Within DFT (r2SCAN), neutral V_O (next to 1 Cr, 1 Mn and 1 Te) in orthorhombic Cr2MnTeO8 (space group No. 65) (24-atom cell) (remark: not the ground state) is found to have a N(E) within ~0.4 eV of E_F of 0.271 states/eV per atom, a spin polarisation near the Fermi level of 71.21 %, a net μ_spin per cell of 17.77 Bohr magnetons and a maximum site-projected spin moment of 3.602 Bohr magnetons.
Within mBEEF, monoclinic Pt2Sn3S10 (space group No. 12) is found to have a conduction-band effective mass of 0.80 mₑ.
Within MACE-MPA-0 (machine-learned potential), In2GaP2As (space group I-4m2) is found to have a formation enthalpy of -0.27 eV atom⁻¹.
Within DFT (PBEsol), a neutral O vacancy (5-fold site) in Ca6TiO8 (space group Fm-3m) (30-atom cell) is found to have a calculated largest eigenvalue gap in the neighborhood of the Fermi level of 2.930 eV and a calculated energy gap between occupied and unoccupied states of 0.370 eV.
Si_P in triclinic Mn2MgP2O8F2 (space group No. 2) (1 in 4) was studied in hybrid DFT (HSE06), where its a-axis length equals 5.097 Å, its b-axis length equals 5.344 Å, its lattice parameter c equals 7.117 Å, its average of the 4 shortest interatomic distances from the doping site equals 1.626 Å and its ΔV/V (per-atom volumes) equals -1.639 %.
Pb_Al (site 2 of 3) in trigonal Al3CuTi2 (space group No. 156) (16.7% Pb) was studied in DFT (PBEsol), where its N(E) within ~0.4 eV of E_F equals 0.784 states/eV per atom.
Sr2ScPd7P3 (space group I-4m2) was studied in hybrid DFT (HSE06), where its N(E) within ~0.4 eV of E_F equals 0.317 states/eV per atom.
Neutral v_W (site 1 of 3) in orthorhombic W3VSe8 (space group No. 25) (24-atom cell) was studied in r²SCAN+D3(BJ), where its N(E) within ~0.4 eV of E_F equals 0.313 states/eV per atom.
Within DFT (PBEsol), Te substituting for I in a sheet of RhClI2 (1 in 16) is found to have a ΔE_sub of 0.85 eV.
Within DFT (PBEsol), Ce2AuP2O (space group C2/m) is found to have a net spin moment of 0.24 μB/atom.
Within hybrid DFT (HSE06), the (110) surface plane of tetragonal AlLiSe2 (space group No. 122) (10.3 Å film) is found to have a calculated energy band gap of 3.63 eV. Experiment gives bulk AlLiSe2 (Pna21) a band gap of 3.6 eV (powder, optical band gap).
Au_Ta in 2H-TaSe2 (1 in 8) was studied in DFT (r2SCAN) (remark: doubtful: the cells may differ in a second way, such as a distortion that only some of them made, so their differences needn't come from the stated change), where its N(E) within ~0.4 eV of E_F equals 0.400 states/eV per atom.